DFT results

ZrCaTeO6 [#7]; r2SCAN; volume: 13.2 Å³ per atom
LiIO3 [#33]; r2SCAN; magnetic moment: 0.00 μB per atom
PbHgO2F2 [Fdd2]; r2SCAN; magnetic moment: 0.00 μB per atom
PtPdSe2 [#84]; r2SCAN; volume: 20.0 Å³ per atom
NiP [#36]; PBE; magnetic moment: 0.00 μB per atom
Nb2Tb3B10 [#191]; PBE; volume: 10.8 Å³ per atom
pyroxmangite (MnSiO3) [#2]; r2SCAN+U; volume: 11.6 Å³ per atom; vs measured: volume = 11.60 Å³/atom (diffraction)
VTiSc2C4 [#59]; r2SCAN; formation energy: -0.70 eV per atom